Simulation summary

crystal  symmetry  system  experimental value  method  remark  result
X2 phase YSO  -  -  formation enthalpy = -2868 kJ/mol (high-temperature drop solution calorimetry)  r²SCAN  -  heat of formation -3.66 eV atom⁻¹
hexagonal CoNb3S6 (0001) surface  P6322, hexagonal  -  -  r²SCAN+rVV10  -  work function 4.69 eV
orthorhombic Ag2MgGeS4  Pmn21, orthorhombic  -  -  HSE  -  computed energy gap 2.24 eV
hexagonal Rh3Sn  P63/mmc, hexagonal  -  -  r²SCAN  -  heat of formation -0.27 eV atom⁻¹
orthorhombic MgSiAsP  I212121, orthorhombic  -  -  diffusion Monte Carlo on cohesion (with LDA's fixed nodes, against r²SCAN)  -  DMC correction to E_coh -0.03 eV atom⁻¹
orthorhombic Hf2ZnB2  Cmmm, orthorhombic  -  -  r²SCAN  -  magnetic moment per atom 0.00 Bohr magnetons per atom
orthorhombic V3WIr4  Cmmm, orthorhombic  -  -  r²SCAN  -  volumetric mass density 16.39 g/cm^3; energy relative to competing phases 40 meV/atom; E_coh per atom 6.80 eV atom⁻¹; N(EF) 0.74 per eV per atom
monoclinic Mn2FeSbO6  Pc, monoclinic  -  Mn2FeSbO6 (ilmenite-type, Fe/Sb disordered, R-3): saturation moment per atom = 0.435 μB (ceramic, 10 K, SQUID magnetometry)  r²SCAN  the magnetic order is undecided  magnetic moment per atom 0.00 Bohr magnetons per atom
tetragonal Fe8Pt (112) surface  I4/mmm, tetragonal  -  -  r²SCAN  -  work function 4.47 eV
monoclinic nickel pyrovanadate  P21/c, monoclinic  -  -  the RPA on the spins' coupling (on r²SCAN+U's orbitals)  too small to rank the orders  RPA ferromagnetic stabilization energy -3 meV per magnetic atom
Hf2CS MAX phase  -  -  -  r²SCAN  -  atomic volume 14.8 A^3/atom
orthorhombic CH4O2N2  P212121, orthorhombic  -  -  evGW0  -  computed energy gap 9.36 eV
cubic sodium magnesium hydride  Pm-3m, cubic  reaction: release_H2  -  the RPA on a reaction (on r²SCAN's orbitals)  -  RPA H2 release energy 0.87 eV per molecule
hexagonal Gd2Fe2I  P63/mmc, hexagonal  -  -  r²SCAN  the magnetic order is undecided  magnetic moment per atom 2.30 Bohr magnetons per atom
tetragonal Th2Cu2Pb  P4/mbm, tetragonal  -  -  r²SCAN  -  heat of formation -0.28 eV atom⁻¹
monoclinic Ba4FeNbO8  P21/c, monoclinic  -  -  HSE  -  computed smallest direct gap 4.24 eV; volumetric mass density 5.82 g/cm^3; energy relative to competing phases -20 meV/atom
trigonal Ti3Tc2Sn  P-3m1, trigonal  -  -  GGA-PBEsol  -  bulk elastic modulus 180 GPa
monoclinic ZrSnF6  P2/c, monoclinic  -  -  the RPA on formation and cohesion (on r²SCAN's orbitals)  -  E_coh (RPA) 4.99 eV atom⁻¹
tetragonal Cu8Ag  I4/mmm, tetragonal  -  -  r²SCAN  -  heat of formation 0.05 eV atom⁻¹
tetragonal Bi2CoFeO6 (103) surface  P4mm, tetragonal  -  -  r²SCAN  -  surface energy σ 0.90 J m-2
orthorhombic In4SnO7  Pmn21, orthorhombic  -  -  G0W0@HSE06  -  lowest direct HSE06+G0W0 bandgap 3.82 eV; smallest vertical gap relative to the band gap Eg, both from HSE06-based G₀W₀ 0.60 eV
SbB3O6  C2  (20-1) surface  -  r²SCAN+rVV10  may be polar  surface energy σ 1.05 J m-2
orthorhombic dimolybdenum carbide  -  metal: Li  -  r²SCAN  -  cathodic limit vs. Li 0.00 V; Li capacity of the first reduction step 0 mAh/g
monoclinic LaNiGa (20-1) surface  P21/c, monoclinic  spin-paired calculation  -  r²SCAN  -  work function 2.92 eV
cubic CoNi (100) surface  Fd-3m, cubic  -  -  r²SCAN  -  surface energy σ 2.55 J m-2
Tb11Rh4Cd9  Cmmm  -  -  r²SCAN  -  volumetric mass density 9.22 g/cm^3; energy relative to competing phases -32 meV/atom; N(EF) 0.65 per eV per atom
monoclinic LiInSi2O6  C2/c, monoclinic  -  -  r²SCAN+rVV10  -  bulk elastic modulus 115 GPa
monoclinic CaCo4(TeO3)4Cl2  C2/c, monoclinic  -  -  r²SCAN+U+rVV10  -  computed energy gap 3.09 eV
tetragonal ordered Mg0.5Cd0.25Zn0.25S  I-42m, tetragonal  -  -  r²SCAN+rVV10  -  heat of formation -1.25 eV atom⁻¹
orthorhombic NdFe6Ga6  Immm, orthorhombic  compare: mixture  -  GGA-PBEsol  4f levels left out  PBEsol equilibrium volume 13.85 A^3/atom; PBEsol formation enthalpy ΔHf at 0 K -0.302 eV atom⁻¹
MgAl2SiN4  I-42m  (102) surface  -  r²SCAN+rVV10  -  IP 5.21 eV
tetragonal Nb3P  I-4, tetragonal  -  -  r²SCAN+DMFT at 600 K with a fixed double counting  -  magnetic-ion character at the poorer band edge in DMFT, set to 0 if gapless or if a wide band determines the gap 0.00 %